Calculated properties

formula & symmetry & case & measured & method & remark & magnetic moment per atom [μB/atom] \\
\hline
Fe6InGe & P4/mmm & - & - & GGA-PBEsol & - & 1.68 \\
Ir3Mo4Ni3 & P3m1, No. 156 & - & - & GGA-PBEsol & - & 0.06 \\
GeNi6Zn & P-6m2, No. 187 & constrained to the Ni6ZnSn lattice & - & r²SCAN & - & 0.24 \\
VPd3 & Pm-3m & - & - & WC & - & 0.32 \\
Al5Cr2V2 & Immm, No. 71 & +2% (001) biaxial strain & - & optPBE-vdW & - & 0.20 \\
L12-ordered CoPt3 & - & - & saturation moment per atom = 0.61 μB & GGA-PBEsol & - & 0.68 \\
F6OsRb & R-3m, No. 166 & - & - & HSE & - & 0.38 \\
Co5Cr & Cmmm, No. 65 & - & - & GGA-PBEsol & doubtful & 0.60 \\
Fe2Pd7Pt3 & C2/m, No. 12 & - & - & PBEsol+SOC & - & 0.74 \\
HoIS & Pmmn, No. 59 & - & - & HSE06+D3(BJ) & - & 1.33 \\
Co4NiAg3 & R-3m & on the lattice of Co4NiCu3 & - & AM05 & - & 0.81 \\
CoNi5 & P4/mmm, No. 123 & - & - & r2SCAN-L & - & 0.81 \\
Al2Pt5U & I4/mmm, No. 139 & - & - & HSE & - & 0.26 \\
Ni5Rh3 & I-4m2, No. 119 & - & - & rMS-RPBEl & - & 0.67 \\
CCoFe2La & P4/mmm, No. 123 & - & - & r2SCAN+SOC & - & 1.20 \\
Fe4ZnGa3 & R-3m & -2.4% uniaxial strain along [1-100] & - & HSE & - & 1.25 \\
CoInRuV & P4mm, No. 99 & - & - & AM05 & - & 0.27 \\
GdNi2P2 & I4/mmm & +1.6% uniaxial strain along [100] & - & GGA-PBEsol & - & 1.38 \\
LaMnAl6 & P4/mmm & - & - & DFT-LDA & - & 0.26 \\
CuFeS2 & I-4, No. 82 & under uniaxial strain of +4.5% in the [001] direction, other dimensions fixed & - & GGA-PBEsol & - & 0.00 \\
MnPtSe4 & C2/m, No. 12 & - & - & HSE & - & 0.50 \\
CoRu7 & R-3m, No. 166 & - & - & r²SCAN & - & 0.55 \\
Ba3Fe2NbS9 & P-3m1, No. 164 & - & - & DFT-LDA & - & 0.47 \\
Co3Ge2Si & P-3m1, No. 164 & - & - & WC & - & 0.29 \\